Simulation summary

1. Hf2Mn3Ga in R-3m, +1% (0001) biaxial strain, out-of-plane dimension fixed: DFT (LDA) density of states within about 0.2 eV of the Fermi energy 1.044 states/eV per atom, E_strain 4.037 meV per atom, average in-plane stress (tensile positive) 4.921 GPa
2. CaMg2Sb2 in P-3m1: DFT-PBEsol lowest zone-centre optic mode frequency (negative when imaginary) 77.59 cm^-1, average lattice thermal conductivity at 300 K 5.262 W/mK, in-plane (⊥ c) lattice thermal conductivity at 300 K 5.265 W/mK, κ_ph ∥ c at 300 K 5.257 W/mK, orientation-averaged phonon thermal conductivity at 300 K for isotopically pure material 5.321 W/mK [expt.: thermal conductivity = 4.55 W/(m K) (polycrystal, 295 K, laser flash)]
3. Ta2NbTiN4 in Pmm2: DFT-PBEsol volume per atom 10.4 Å3/atom
4. Li4OBr2 in I4/mmm: DD-RSH-CAM calculated E_g^dir 7.565 eV
5. SrCdSi in P6_3/mmc, in the SrZnSi lattice: DFT-PBEsol (remark: without LO-TO splitting) highest optical phonon frequency at Γ 357 cm^-1
6. CoRhFeGa in Pmmm: HISS volume per atom 13.0 Å3/atom
7. Fe3PtB2 in Fmm2: DFT-r2SCAN magnetization M 1.27 Bohr magnetons per atom
8. Ru2Pt in P6_3/mmc: DFT-r2SCAN ρλ figure of merit for c-axis transport 5.535 10⁻¹⁶ Ω m²